wurtzite-derived Zn3MoN4 by SevenNet-l3i5 (machine-learned potential) -> average volume per atom 13 A^3/atom [measured: volume = 12.33 Å³/atom (295 K, diffraction)]
TbLaTe6 in Amm2, orthorhombic, two-dimensional crystal, 2-layer by PBE+D3(BJ) (remark: not the ground state; doubtful) -> vacuum work function 4.8 eV
TiTaSi4 in F222, orthorhombic, Ga atom occupying a Si lattice site (14-fold site), 1 in every 24 substituted by r2SCAN+rVV10 (remark: doubtful: it includes the strain energy of another functional's geometry) -> ΔE_sub 0.3 eV
CoNiBr4 in C2/m, monoclinic by rev-vdW-DF2 -> E_form -0.5 eV per atom
ZnCdO2 in P4/mmm by r2SCAN+D4 -> average volume per atom 11 A^3/atom
FeCo4 in I4/mmm, tetragonal, neutral Fe vacancy, 25-atom supercell by DFT (PBE) -> density of states N(E) averaged over approximately E_F ± 0.4 eV 1.119 states/eV per atom, spin polarization near the Fermi level -64.53 %, net μ_spin per cell 43.28 μ_B, highest spin moment of any atom 2.670 μ_B
CaZn4Cu in Cmmm, orthorhombic by DFT-LDA -> E_form -0.2 eV per atom
Cd2ZnS2Se in I-4m2, tetragonal by Stillinger-Weber (force field) -> average volume per atom 24 A^3/atom
ordered Sn0.5Ge0.5Se2 in P-3m1, trigonal, neutral Se vacancy (next to 3 Ge), vs. pure elements, 24 atoms/cell by MACE-MPA-0 (machine-learned potential) (remark: doubtful: it includes the strain energy of another functional's geometry) -> defect formation energy 0.4 eV
SnSi2Ge3 in P3m1, trigonal, Bi atom occupying a Sn lattice site, 1 in every 4 substituted by DFT (PBEsol) -> ΔE_sub 0.9 eV
xenotime-type lutetium phosphate, (110) surface plane, film 9.6 angstroms in thickness by r2SCAN meta-GGA -> surface energy per unit area 1.1 J m-2
MoSeTe in R3m, rhombohedral, two-dimensional crystal, 1L by rSCAN (remark: doubtful) -> electron affinity 4.3 eV
NiAs-type SnCu in P63/mmc, hexagonal by r2SCAN meta-GGA -> lattice parameter a 4.143 Å, cell length c 5.004 Å [measured: a = 4.198, c = 5.096 Å (NiAs type, 298 K)]
boron nitride (BN) in P-6m2, hexagonal, two-dimensional crystal, 2-layer by DFT-LDA -> calculated band gap E_g 4.3 eV [measured: BN (P-6m2): optical gap = 5.83 eV (film, 1 layer, UV-vis absorption)]
SrCa2F6 in C2/m, monoclinic by r2SCAN meta-GGA -> calculated band gap E_g 7.6 eV
ordered Sb2Te2.5Se0.5 in Cm, monoclinic, (010) surface plane, film 4.2 angstroms in thickness by DFT-LDA (remark: doubtful: it includes the strain energy of another functional's geometry) -> surface energy per unit area 0.4 J m-2
CuAl3 in Pm-3m, cubic, (111) surface plane, film 9.0 angstroms in thickness by DFT (PBEsol) -> mean nearest-neighbor separation 2.667 Å, film thickness t from the outermost nuclear positions 6.773 Å, shortest nearest-neighbor distance 2.624 Å
NaCuSe in P4/nmm, tetragonal, (100) surface plane, film 4.0 angstroms in thickness by DFT (PBEsol) -> surface energy per unit area 0.4 J m-2
CoCdAs in P4/nmm, (100) surface, 4.0 Å film by DFT (PBEsol) -> calculated band gap E_g 0.0 eV
NaLiV2O6 in C2/c by HSE06 hybrid DFT -> calculated band gap E_g 4.7 eV
α-silicon nitride in P31c, trigonal, Ga atom occupying a Si lattice site (site 1 of 2), 1 in every 12 substituted by rSCAN (remark: doubtful: the moment doesn't fit the electron count, so bands are partly filled on this k-mesh) -> net μ_spin per cell 0.500 μ_B, highest spin moment of any atom 0.119 μ_B
zinc blende tin carbide in F-43m, cubic, Ge atom occupying a C lattice site, 1 in every 16 substituted by HSE06 hybrid DFT -> calculated max. energy gap near E_F 1.010 eV, calculated gap between the highest occupied and lowest unoccupied levels 1.010 eV
Mg3S2Se in P31m, trigonal by DFT (PBEsol) -> average volume per atom 24 A^3/atom
2H-tin disulfide, two-dimensional crystal, 1L by PBE+D3(BJ) -> calculated min. direct gap 1.829 eV [measured: bulk SnS2 (CdI2 type, P-3m1): smallest direct gap = 2.88 eV (single crystal, forbidden direct transitions, optical absorption)]